Calculations on Y2ZnSi2 (space group C2/m) with r²SCAN yield an average Bader volume of Y of 16.5 Å³, an average Bader volume of Zn of 19.3 Å³ and an average Bader volume of Si of 25.0 Å³.
With r2SCAN+rVV10, we obtain for orthorhombic BaIn<sub>4</sub>Se<sub>7</sub> (barium indium selenide) (space group Pmn2<sub>1</sub>) a splitting of the top two valence bands of 0.00 eV.
Calculations on tetragonal Ba-Mg compound Ba<sub>3</sub>Mg (space group P4/mmm) with r²SCAN yield a logarithmic derivative of the magnetic moment with respect to volume of 0.56 and a K of 10.7 GPa.
With r²SCAN, we obtain for tetragonal PrScSi (praseodymium scandium silicide) (space group I4/mmm) a bare plasma frequency ω<sub>pl</sub> of 2.24 eV, an RMS Fermi velocity of 3.03 ×10⁵ m/s, a λ × ρ<sub>0</sub> of 32.3 ×10⁻¹⁶ Ω m², a minimum plasma frequency of 1.60 eV, a plasma frequency along the direction where it is highest of 2.49 eV and a ρ × λ (best axis) of 25.7 ×10⁻¹⁶ Ω m².
With r²SCAN, we obtain for rock salt CrN (space group Fm-3m) an elastic shear modulus of 194 GPa, a Young's modulus E of 468 GPa, a Poisson's coefficient ν of 0.21, a density of 6.17 g/cm^3, a K of 268 GPa and a universal elastic anisotropy index of 0.26. As measured, it has a Young's modulus of 400 GPa (B1-NaCl), a density of 6.1 g/cm³ (NaCl type, X-ray density, X-ray powder diffraction) and a bulk modulus of 257 GPa (powder, 300 K, synchrotron X-ray diffraction in a large-volume press). As measured, CrN (Fm-3m) has a Poisson's ratio of 0.22 (film).
With r²SCAN, we obtain for BaY5Zn6 (space group Cmmm) an ε<sub>2</sub>^inter(0.5 eV) of 59, an ε<sub>2</sub>^inter(0.75 eV) of 28, an ε<sub>2</sub>^inter(1 eV) of 20, an ε<sub>2</sub>^inter(1.25 eV) of 21, an ε<sub>2</sub>^inter(1.5 eV) of 20 and an ε<sub>2</sub>^inter(2 eV) of 17.
Calculations on triclinic RbH<sub>2</sub>I<sub>3</sub>O<sub>9</sub> (space group P1) with r²SCAN yield an elastic constant C<sub>11</sub> of 43.1 GPa, an elastic constant C<sub>12</sub> of 16.3 GPa, an elastic constant C<sub>13</sub> of 13.9 GPa, an elastic constant C<sub>22</sub> of 38.7 GPa, an elastic constant C<sub>23</sub> of 16.7 GPa and an elastic constant C<sub>33</sub> of 38.5 GPa.
Calculations on Rb2NiPt2Se4 (space group Fmmm) with r2SCAN+rVV10 yield an electric field gradient V<sub>zz</sub> at Rb of -3.61 ×10²¹ V/m², a rubidium electric field gradient (EFG) asymmetry parameter of 0.03, a Rb quadrupolar coupling constant C<sub>Q</sub> (absolute value) of 11.6 MHz, a Rb NQR frequency ν<sub>NQR</sub> (highest line) of 5.82 MHz, an electric field gradient V<sub>zz</sub> at Ni of -12.8 ×10²¹ V/m² and a nickel electric field gradient (EFG) asymmetry parameter of 0.30.
Calculations on orthorhombic Sr<sub>3</sub>Ag<sub>4</sub>Si<sub>4</sub> (strontium silver silicide) (space group Immm) with r²SCAN yield a ρ × λ (worst axis) of 23.5 ×10⁻¹⁶ Ω m².
Calculations on K2UCl6 (space group P-1) with r2SCAN+U yield an average net Bader charge per K atom of 0.88 e, an average net Bader charge per U atom of 2.44 e and an average net Bader charge per Cl atom of -0.70 e.
Calculations on tetragonal Cr-Ni-Ga compound CrNi<sub>14</sub>Ga (space group P4/mmm) with r²SCAN yield an occupation n_3d per Cr atom of 5.0, an occupied Cr 3d band centre relative to E<sub>F</sub> of -2.59 eV, an occupation n_3d per Ni atom of 8.8, an occupied Ni 3d band centre relative to E<sub>F</sub> of -2.27 eV, an occupation n_4s per Ga atom of 1.3 and an occupied Ga 4s band centre relative to E<sub>F</sub> of -7.93 eV.
Calculations on orthorhombic ordered BaTe<sub>0.75</sub>S<sub>0.25</sub> (space group Pmmm) with r2SCAN+rVV10 yield a compression modulus of 35 GPa.